Calculated properties

A free-standing 2D crystal of InTe (indium monotelluride) (parallel-stacked bilayer, Te on top of In) was studied in PBE+D3(BJ), where its unit-cell parameter a equals 4.301 Å, its ⟨d$_{NN}$⟩ equals 2.816 Å, its separation of the outermost nuclei along the surface normal equals 14.28 Å and its centre-to-centre interlayer spacing equals 8.699 Å. Within PBEsol, cubic Laves phase Zn$_{2}$Hf is found to have a unit-cell parameter a of 7.231 Å, a calculated density of 10.87 g/cm³, a ⟨d$_{NN}$⟩ of 2.704 Å and an avg. distance from Zn to its 6 NNs of 2.556 Å. When it is measured, a = 7.32 Å (experimental value quoted from Drašner and Blažina).